First-principles data

| Crystal | Space group | System | Theory | Remark | Result | expt. |
|---|---|---|---|---|---|---|
| FeCo2Pt3 | P4/mmm | (110) surface, 7.5 Å film | GGA-PBEsol | - | net magnetic moment 1.3 μB/atom | - |
| FeCoNi(001) | P2/m | film thickness 6.1 Å | GGA-PBE | - | work function 4.9 eV | - |
| δ-GaSe | P6_3mc | - | r2SCAN+D4 | - | hole mass (harmonic mean over directions) 0.266 m_e | GaSe (P63mc): hole mass 1.33 m_e (film, 2 layers, in the basal plane, room-temperature ARPES) |
| ZrHf3O8 | C222 | - | LDA+U | doubtful | hole mass (harmonic mean over directions) 1.780 m_e | - |